monoclinic PdNi (C2/m) / MEAM (force field) / VRH shear modulus G: 61.66 GPa / Young's modulus (Voigt–Reuss–Hill average): 166.7 GPa / isotropic Poisson ratio (VRH): 0.352 / isotropic aggregate VP: 5.074 km/s / polycrystalline transverse sound velocity: 2.425 km/s / Debye temperature derived from elastic moduli: 344.7 K
FeSi-type osmium monosilicide / r2SCAN meta-GGA / cell length a: 4.765 Å / mass per unit volume: 13.41 g/cm³ / mean nearest-neighbour (NN) spacing: 2.376 Å / separation of the closest pair of atoms: 2.376 Å; vs observed: a = 4.728 Å (powder), density 13.71 g/cm³ (FeSi type)